Task: estimate the DFT (r2SCAN) result for chalcopyrite CuInTe<sub>2</sub>.
Answer: largest principal effective mass of holes 0.541 m_e, VB1–VB2 splitting at the VBM 0.00 eV and averaged effective mass of the heavier carrier type (electron or hole) 0.52 m_e
When CuInTe2 (I-42d) is measured, the hole mass is 0.78 m_e (single crystal, density-of-states mass from hole concentration against temperature).

Q: What does DFT-PBEsol give for hexagonal titanium molybdenum carbide TiMoC<sub>2</sub> in No. 194?
A: The electrical resistivity of a square nanowire 8 nm wide at 300 K is 90.3 uOhm cm.

Task: estimate the r2SCAN+rVV10 result for hexagonal thallium sulfide Tl<sub>2</sub>S in No. 194.
Answer: cell volume per atom 30.5 Å3/atom
In the lab, Tl2S (R3) shows a volume of 28.91 Å³/atom (diffraction).

Q: What does r2SCAN+rVV10 give for trigonal silver telluride AgTe<sub>2</sub> in No. 164?
A: The net magnetization is 0.00 μ_B/atom.

Q: What does optB86b-vdW give for trigonal Ba<sub>2</sub>OBr<sub>2</sub> in No. 164?
A: The cell volume per atom is 31.2 Å3/atom.

Q: What does hybrid DFT (HSE06) give for Y2CF2 in P-3m1?
A: The calculated E<sub>g</sub> (direct) is 2.15 eV.

Task: estimate the DFT (r2SCAN) result for NbP5O15 in P1.
Answer: calculated band-gap energy 3.07 eV

Q: What does r2SCAN+D4 give for tetragonal HfGeTe in No. 129?
A: The heat of formation is -0.77 eV atom⁻¹.

Q: What does PBEsol, with the gap widened to HSE06's give for A-type La<sub>2</sub>O<sub>3</sub> (carriers: both)?
A: The electronic part of the relative permittivity after widening the bandgap to that of HSE06 is 4.2 and the static dielectric constant with the band gap corrected to the HSE06 value is 28.4.

Q: What does DFT-PBEsol give for hexagonal yttrium telluride YTe in No. 187?
A: The calculated band-gap energy is 0.00 eV.
In the lab, YTe (Fm-3m) shows a band gap of 0 eV (a metal, no gap).

Q: What does r2SCAN's bands fitted to HSE06's (with spin-orbit coupling) give for rhombohedral MoSeS in No. 160 (temperature: 300, bands: hse06, carriers: holes, doping: 19)?
A: The E<sub>g</sub> used (HSE06+SOC) is 1.09 eV.

Q: What does r2SCAN+rVV10 give for rhombohedral zirconium aluminum carbide Zr<sub>2</sub>Al<sub>4</sub>C<sub>5</sub> in No. 166?
A: The volumetric mass density is 4.42 g cm⁻³, the energy relative to competing phases is 30 meV/atom, the crystal binding energy relative to isolated atoms is 6.47 eV atom⁻¹ and the density of states at the Fermi energy is 0.17 per eV per atom.